Calculated properties

When monoclinic TaOBr2I (space group #12) is calculated with HSE06+D3(BJ), the volume per atom is 26.8 Å³ per atom.
When triclinic Hf2SnS5Te (space group #1) is calculated with r2SCAN+D3(BJ), the volume per atom is 24.9 Å³ per atom.
We ran MS-PBEl on tetragonal ordered Ta1.5Nb0.5Cr (space group #123) and found that its volume per atom is 15.6 Å³ per atom.
When tetragonal Sr2CaInN (space group #123) is calculated with LAK, the volume per atom is 28.6 Å³ per atom.
When orthorhombic NbW2Mo3 (space group #38) is calculated with DFT (PBEsol), the volume per atom is 15.8 Å³ per atom.
We ran rVV10 on monoclinic PdGeTe4 (space group #10) (remark: doubtful: it relaxed to a cell whose proportions differ from the given one's by over 8%) and found that its volume per atom is 28.3 Å³ per atom.
When tetragonal YRh4CuGa2 (space group #123) is calculated with r2SCAN+SOC, the volume per atom is 14.7 Å³ per atom.
We ran DFT (PBEsol) on hexagonal RuCo5 (space group #189) and found that its volume per atom is 10.7 Å³ per atom.
We ran hybrid DFT (HSE06) on L12 Ni3Fe (space group #221) (-3% uniaxial strain along [110]) and found that its volume per atom is 11.1 Å³ per atom. As measured, unstrained Ni3Fe (Pm-3m) has a volume of 11.14 Å³/atom (diffraction).
When Ir4SeS3F4 (space group R3m) is calculated with rVV10, the volume per atom is 16.8 Å³ per atom.
When orthorhombic InGaSb2P4 (space group #38) is calculated with PET-OMat-S (machine-learned potential), the volume per atom is 22.2 Å³ per atom.
We ran MACE-MPA-0 (machine-learned potential) on monoclinic ordered Mg0.25Zn0.75Te (space group #6) and found that its volume per atom is 31.1 Å³ per atom.
We ran hybrid DFT (HSE06) on Al4AsS3 (space group I4/mmm) (+1.2% uniaxial strain along [001]) and found that its volume per atom is 17.3 Å³ per atom.
When BaAuO2 (space group C2/m) is calculated with PET-OMAD-S (machine-learned potential), the volume per atom is 17.6 Å³ per atom.
We ran rVV10 on NbPt2S6 (space group C2/m) and found that its volume per atom is 20.6 Å³ per atom.
When RhSn2 (space group I4/mcm) is calculated with DFT (r2SCAN), the volume per atom is 19.7 Å³ per atom. As measured, RhSn2 (I4/mcm) has a volume of 19.37 Å³/atom (diffraction).
When orthorhombic HgSnSe (space group #67) (at 1.5 GPa) is calculated with PET-OMAD-S (machine-learned potential), the volume per atom is 24.8 Å³ per atom.
When Sn2Si3Ge3 (space group Pm) is calculated with PET-OMat-S (machine-learned potential), the volume per atom is 25.2 Å³ per atom.
When tetragonal CaRhNiGe2 (space group #119) is calculated with SevenNet-l3i5 (machine-learned potential), the volume per atom is 17.7 Å³ per atom.
We ran optB88-vdW on orthorhombic RbMg3ZnPAs2 (space group #25) and found that its volume per atom is 24.6 Å³ per atom.
We ran PET-OMat-S (machine-learned potential) on alpha-Si3N4 (space group P31c) (+1.5% biaxial strain in the (11-20) plane) and found that its volume per atom is 10.9 Å³ per atom. When unstrained Si3N4 (P31c) is measured, the volume is 10.49 Å³/atom (diffraction).
We ran DFT (PBEsol) on trigonal Sc5InN6 (space group #164) and found that its volume per atom is 11.4 Å³ per atom.
We ran r2SCAN+SOC on rhombohedral BaCuZn2 (space group #160) and found that its volume per atom is 23.5 Å³ per atom.
We ran DFT (PBEsol) on tetragonal TaV (space group #129) (2 + 2 superlattice) and found that its volume per atom is 15.4 Å³ per atom.
When orthorhombic Be4TeO3 (space group #38) is calculated with DFT (r2SCAN), the volume per atom is 10.5 Å³ per atom.
When monoclinic YIn2SbTe6 (space group #6) is calculated with DFT-LDA, the volume per atom is 31.1 Å³ per atom.
We ran PBEsol+D3 on orthorhombic LiSb3O4I2 (space group #38) and found that its volume per atom is 18.8 Å³ per atom.
We ran DFT (PBEsol) on tetragonal CoGa2 (space group #123) (-2% biaxial strain in the (110) plane) and found that its volume per atom is 14.2 Å³ per atom.
We ran DFT (r2SCAN) on rhombohedral W3N2 (space group #166) and found that its volume per atom is 11.3 Å³ per atom.
When tetragonal SrRu2As2 (space group #139) is calculated with DFT (PBEsol), the volume per atom is 19.0 Å³ per atom.
We ran SevenNet-l3i5 (machine-learned potential) on rhombohedral SrRhF6 (space group #148) and found that its volume per atom is 16.7 Å³ per atom.
When orthorhombic Ba2Tl2O5 (space group #46) is calculated with MACE-MPA-0 (machine-learned potential), the volume per atom is 19.0 Å³ per atom. Experiment gives Ba2Tl2O5 (Pnma) a volume of 18.17 Å³/atom (diffraction).